MgZnO2 (P3m1), +3% uniaxial strain along [0001] | TPSS | theoretical lowest direct bandgap 1.863 eV; vs experimental value: MgZnO2 (alloy, P63mc): band gap = 4.5 eV (film)
ordered Hf0.5Zr0.5S2, two-dimensional (2D) nanosheet | PBEsol | E_f -1.58 eV per atom
rhombohedral stannous telluride (R-3m, no. 166), constrained to the GeTe lattice | WC (remark: doubtful) | N(E) within ~0.2 eV of EF 0.113 states/eV per atom
trigonal ordered In0.5Ga0.5N (P3m1, no. 156) | MS2 | V/N 13.6 Å3/atom